Task: estimate the PBEsol result for sarcopside-type Ni3P2O8 (P21/c, monoclinic) (pressure: 6 GPa).
Answer: magnetic moment 0.46 Bohr magnetons per atom

Task: estimate the PW91 result for Ba2ZrTiO6 (P4/mmm) (-1% biaxial strain in the (001) plane).
Answer: CBM effective mass 0.63 m_e

Task: estimate the PET-OMat-S (machine-learned potential) result for In6GaAlN8 (P3m1) (-1.5% uniaxial strain along [0001]).
Answer: atomic volume 14.6 Å³/atom

Task: estimate the PBEsol result for ordered Cd0.5Zn0.5Cl2 (I-4, tetragonal).
Answer: CBM effective mass 0.45 m_e

Q: What does optB88-vdW give for Pt3Zn3Sb2 (Pmm2) (at 4 GPa)?
A: The DOS within ~0.2 eV of EF is 0.389 states/eV per atom.

Q: What does r2SCAN give for Sr2Pd2In (C2/c, monoclinic) (ε_[001] = +1.6%, uniaxial)?
A: The computed band gap is 0.00 eV.

Task: estimate the LDA result for Ge4SSe2Te (Pm) (+3.38% shear strain between [100] and [010]) (remark: doubtful).
Answer: CBM effective mass 0.21 m_e

Task: estimate the LDA result for InCu2 (P6/mmm, hexagonal).
Answer: DOS within ~0.2 eV of EF 0.208 states/eV per atom and average band velocity magnitude at EF 11.54 10⁵ m/s

Task: estimate the PBE+D3 result for CuPb4Se4S4 (R3m, rhombohedral) (under biaxial strain of -1.2% in the (0001) plane).
Answer: DOS within ~0.4 eV of EF 0.456 states/eV per atom

Experimentally, Na2O (Fm-3m) has a volume of 14.25 Å³/atom (diffraction).
Task: estimate the PBEsol result for Na2O (Fm-3m).
Answer: atomic volume 14.1 Å³/atom

Measurements on Si3N4 (amorphous) find an electron mass of 0.5 m_e (film, approximate value).
Task: estimate the r2SCAN result for β-Si3N4 (ε_[1-100] = +1.2%, uniaxial).
Answer: CBM effective mass 0.50 m_e

Task: estimate the vdW-DF result for ZrRuC (P-62m, hexagonal).
Answer: DOS within ~0.2 eV of EF 0.491 states/eV per atom

Task: estimate the PBEsol result for SnSi2Ge3 (P3m1, trigonal) (ε_[0001] = +2%, uniaxial).
Answer: DOS within ~0.2 eV of EF 0.080 states/eV per atom, total energy per atom referenced to zero strain 3.772 meV per atom and uniaxial stress (+ tensile, − compressive) 2.459 GPa

Task: estimate the r2SCAN result for Pb2AlTaO6 (P4/mmm) (+1% biaxial strain in the (001) plane).
Answer: hole effective mass (harmonic mean over directions) 0.486 m_e, total energy per atom referenced to zero strain 2.502 meV per atom and ⟨σ∥⟩ (tension positive) 3.665 GPa

Q: What does r2SCAN give for Ta2W3CN4 (P-6m2) (-1% biaxial strain in the (11-20) plane)?
A: The relative change in the (11-20) interplanar spacing is 0.668 %.

Q: What does PBE give for Ta3Mo3Ga2C4 (P3m1, trigonal)?
A: The DOS within ~0.4 eV of EF is 0.431 states/eV per atom.